Simulation summary

When YInCO (R-3m) is calculated with DFT-PBEsol, the E_form is -1.19 eV/atom.
We ran RPA@r2SCAN on triclinic LiZnBO₃ (P1̄) and found that its E_form is -2.32 eV/atom.
We ran PET-MAD-S 1.6 (machine-learned potential) on tetragonal VZn₃Cu₂ (P4/mmm) and found that its stiffness matrix element C44 is 103.0 GPa, its isotropic Poisson ratio (VRH) is 0.337, its aggregate compressional wave velocity VP is 4.793 km s⁻¹, its aggregate shear-wave velocity VS is 2.379 km s⁻¹ and its elastic-constant Debye temperature TD is 340.3 K.
When orthorhombic V₄ReMo₃ (Fmmm) is calculated with DFT-PBEsol, the elastic-constant Debye temperature TD is 447.1 K.
We ran DFT (LDA) on Ga5AlSb6 (P31m) and found that its calculated band-gap energy is 0.00 eV.
We ran PBEsol+SOC on tetragonal Ba₃Ti₂Se₆ (I4/mmm) (remark: doubtful) and found that its net spin moment is 0.05 μB per atom.
When hexagonal Co₃N (P6₃22) (biaxial ε∥ = -0.75%, (112̄0) plane) is calculated with DFT-PBEsol, the lowest q = 0 optical phonon frequency ν_opt (minus sign if imaginary) is 150.9 1/cm.
We ran DFT-r2SCAN on hexagonal InGaAlAs₃ (P6₃mc) (remark: doubtful) and found that its mean clamped-ion dielectric constant is 10.41 and its isotropically averaged refractive index n(λ → ∞) is 3.227.
We ran DFT-HSE06 on trigonal Co₂Ge₂Si (P3̄m1) and found that its compression modulus is 179 GPa.
When rhombohedral Sr₂Pd₃In (R3̄m) is calculated with HSEsol, the average DOS within approximately ±0.2 eV of the Fermi level is 0.355 states/eV per atom.
We ran rev-vdW-DF2 on Pt2SSe2Te (P3m1) and found that its E_form is -0.33 eV/atom.
We ran r2SCAN+D3(BJ) on rhombohedral GaS (R3̄m) (-1.5% uniaxial deformation along [0001]) and found that its volume per atom is 21.2 Å³ per atom. In experiments on unstrained GaS (P63/mmc), the volume is 21.57 Å³/atom (diffraction).